Computed values

InGa4P3As2 in R3m, +1.5% uniaxial strain along [11-20]; r²SCAN (remark: without LO-TO splitting); highest-frequency Γ mode without LO–TO splitting 379 cm^-1
NbCdI4 in C2/m; r2SCAN+D3(BJ) (remark: without LO-TO splitting); highest-frequency Γ mode without LO–TO splitting 207 cm^-1
ZnSnSeO6 in P312; PBEsol (remark: without LO-TO splitting); highest-frequency Γ mode without LO–TO splitting 639 cm^-1
InGa3Sb3As in P3m1; r²SCAN (remark: without LO-TO splitting); highest-frequency Γ mode without LO–TO splitting 244 cm^-1
Ca2ThS4 in Cmmm, -3% axial strain in the [001] direction; PBEsol (remark: without LO-TO splitting); highest-frequency Γ mode without LO–TO splitting 284 cm^-1
vanadium diantimonide (VSb2) in I4/mcm, (110) in-plane biaxial strain of -2%; r²SCAN (remark: without LO-TO splitting); highest-frequency Γ mode without LO–TO splitting 266 cm^-1
Ba2Y2LiAg3 in I4mm, -1.5% uniaxial strain along [001]; PBEsol (remark: without LO-TO splitting); highest-frequency Γ mode without LO–TO splitting 297 cm^-1
potassium hexafluoroarsenate (KAsF6) in R-3; PBEsol (remark: without LO-TO splitting); highest-frequency Γ mode without LO–TO splitting 654 cm^-1; vs experiment: highest zone-centre phonon = 703 cm⁻¹ (powder, infrared absorption)